Computed values

- intermetallic MgPtSn in #186: DFT (r2SCAN) volume 20.0 Å³/atom
- intermetallic Sr2Pb in #62: hybrid DFT (HSE06) volume 39.4 Å³/atom; vs measured: volume = 38.47 Å³/atom (diffraction)
- K4GeTe4 in P-43n: r2SCAN+rVV10 volume 38.8 Å³/atom
- 211 MAX phase AlTi2C: DFT (r2SCAN) volume 13.8 Å³/atom
- lutetium zinc gold telluride LuZn2AuTe4 in #160: r2SCAN+rVV10 volume 28.9 Å³/atom
- cesium aluminum sulfide CsAl5S8 in #119: DFT (r2SCAN) volume 22.9 Å³/atom
- LiAl3V2S8 in Imm2: DFT (r2SCAN) volume 18.0 Å³/atom
- titanium tungsten oxide Ti5WO13 in #2: hybrid DFT (HSE06) volume 10.6 Å³/atom
- aluminum tungsten oxide Al2WO6 in #136: hybrid DFT (HSE06) volume 9.6 Å³/atom
- Al3Ba3Ge2Si in #189: r2SCAN+rVV10 volume 27.9 Å³/atom
- lanthanum palladium selenide La5PdSe4 in #139: r2SCAN+rVV10 volume 28.2 Å³/atom
- NbTeSe4 in #14: vdW-DF3-opt2 volume 26.2 Å³/atom